Within HSE, a vanadium dopant on an As site (6-fold site) in α-arsenic tritelluride (1 in every 12 substituted) (remark: doubtful: it includes the strain energy of another functional's geometry) is found to have a substitution energy of -2.02 eV.

Within r²SCAN, a neutral Pt antisite on the Ni site (site 2 of 3) in Ni3 O6 Pt1 (space group R3) (supercell of 40 atoms) is found to have a mean outward relaxation of the nearest neighbours around the defect of 0.011 Å and a max. displacement of host atoms of 0.215 Å.

Within r²SCAN, an In dopant on an Al site (8-fold site) in Al3 Rh2 Ru1 (space group P4/mmm) (1 in every 12 substituted) is found to have a substitution energy of 1.89 eV.

A (0001)-oriented surface of Mg3 Y1 Zn3 (space group P6$_{3}$/m) (11.4 Å thick film) was studied in DFT-LDA, where its WF equals 3.92 eV.

A (001)-oriented surface of Cr1 Cu8 (space group I4/mmm) (3.6 Å thick film) was studied in HSEsol, where its net spin moment equals 0.51 μB per atom.

A (10-10) film of LaScPd2Ga2 (about 12 Å thick) was studied in optPBE-vdW, where its density of states within about 0.2 eV of the Fermi energy equals 0.815 states/eV per atom.

A Sb dopant on a Mg site (site 1 of 3) in Mg3 Mo1 O6 (space group R3) (1 in every 21 substituted) was studied in r²SCAN, where its substitution energy equals 4.55 eV.

MgHgZn2S4 (space group Cm) was studied in GGA-PBEsol, where its formation enthalpy equals -0.79 eV atom⁻¹.

A neutral S vacancy (next to 2 Mo and 1 Ti) in Mo3 S6 Se2 Ti1 (space group Pmm2) (supercell of 24 atoms) was studied in r2SCAN+D3(BJ), where its mean outward relaxation of the nearest neighbours around the defect equals 0.159 Å and its max. displacement of host atoms equals 0.484 Å.

Within DFT-LDA, a (001)-oriented surface of LaScO$_{3}$ (lanthanum scandate) (space group P2$_{1}$/m) (12.8 Å thick film) is found to have an EA of 2.21 eV.

The (110) surface of Ag2HgGeS2Se2 (space group Fmm2) (14.4 Å film) was studied in r2SCAN+SOC (remark: doubtful: it includes the strain energy of another functional's geometry), where its surface energy equals 0.44 J/m².

A (100) film of PdGa3 (about 8 Å thick, with Al for the outermost Ga) was studied in r²SCAN, where its WF equals 4.11 eV.

A Cd dopant on a Ga site in Ga1 O4 Sc1 Zn1 (space group Imma) (1 in every 4 substituted) was studied in r²SCAN, where its net μ$_{spin}$ per cell equals 1 μ_B and its largest local spin magnetic moment μ$_{spin}$ equals 0.165 μ_B.

Within HSE, a neutral Cs vacancy in Br1 Cs1 Ge1 I2 (space group P1) (supercell of 30 atoms) is found to have a calculated largest E$_{g}$ near the Fermi energy of 0.802 eV and a calculated energy gap between occupied and unoccupied states of 0.000 eV.

Within HSE, a (001)-oriented surface of CoSe$_{2}$ (cobalt diselenide) (space group Fd-3m) (9.6 Å thick film) is found to have a WF of 5.74 eV.

Within MS-B86bl, Al2 Mo1 Nb1 Ti1 (space group P-1) (remark: doubtful: it includes the strain energy of another functional's geometry) is found to have a formation enthalpy of -0.25 eV atom⁻¹.

ordered ZnAs$_{0.25}$P$_{1.75}$ (space group P1) was studied in HSE, where its calculated energy gap equals 2.00 eV.

Within r2SCAN+D3(BJ), a neutral In vacancy (site 3 of 4) in Ga2 In4 S1 Se5 (space group P3m1) (36-site supercell, all Δμ = 0 relative to the elemental phases) (remark: doubtful) is found to have an energy of formation of 2.97 eV.

Within r²SCAN, a Na dopant on an In site in wolframite indium niobate (1 in every 4 substituted) is found to have a largest local spin magnetic moment μ$_{spin}$ of 0.438 μ_B.

Within SCAN+rVV10, a (110)-oriented surface of Nb1 W4 (space group C2/m) (8.5 Å thick film) is found to have a density of states within about 0.2 eV of the Fermi energy of 0.758 states/eV per atom.

Within GGA-PBEsol, the (101) surface of Sc5Ru4In (space group P4/mmm) (12.6 Å film) is found to have a density of states within about 0.2 eV of the Fermi energy of 0.798 states/eV per atom.

A (101)-oriented surface of Nb5 V1 W4 (space group P4/mmm) (9.4 Å thick film) was studied in GGA-PBEsol, where its surface energy equals 3.43 J/m².

Within TASK, As4 Au1 Ca2 Pd3 (space group P-4m2) is found to have a density of states within about 0.4 eV of the Fermi energy of 0.316 states/eV per atom.

Within HSE, ZrW2Te6 (space group P-31m) (remark: doubtful: it includes the strain energy of another functional's geometry) is found to have a formation enthalpy of -0.23 eV atom⁻¹.

Neutral H in an interstitial position in Ag3 Au8 In2 (space group Cmmm) (supercell of 26 atoms) was studied in GGA-PBEsol, where its density of states within about 0.4 eV of the Fermi energy equals 0.287 states/eV per atom.

A (100)-oriented surface of Pd5 Se1 (space group C2/m) (11.5 Å thick film) was studied in HSE, where its density of states within about 0.2 eV of the Fermi energy equals 0.536 states/eV per atom.

The (110) surface of CeSiO4 (space group I41/amd) (9.9 Å film) was studied in HSE, where its ionization energy equals 8.48 eV.

Ti substituting for La in Ba2LaRuO6 (space group R-3) (1 in 4) was studied in HSE (remark: not the ground state), where its calculated largest E$_{g}$ near the Fermi energy equals 1.584 eV, its calculated energy gap between occupied and unoccupied states equals 0.000 eV, its net μ$_{spin}$ per cell equals 11 μ_B and its largest local spin magnetic moment μ$_{spin}$ equals 2.199 μ_B.

Within r2SCAN+SOC, a (100)-oriented surface of As1 Ce1 O1 Ru1 (space group P4/nmm) (4.1 Å thick film) (remark: doubtful: it includes the strain energy of another functional's geometry) is found to have a surface energy of 1.40 J/m².

Within r²SCAN, a (100) film of Nb2Se (about 14 Å thick, with Sb for the outermost Nb) is found to have a density of states within about 0.2 eV of the Fermi energy of 0.402 states/eV per atom.

Within GGA-PBEsol, Li2 Mg1 Se4 Zr1 (space group P2/m) is found to have a mean atomic volume of 20.0 Å³/atom.

Measurements on SrO2 (I4/mmm) find a volume of 13.76 Å³/atom (diffraction). Within r2SCAN+D3(BJ)-ATM, SrO$_{2}$ (strontium peroxide) (space group Immm) is found to have a mean atomic volume of 15.1 Å³/atom.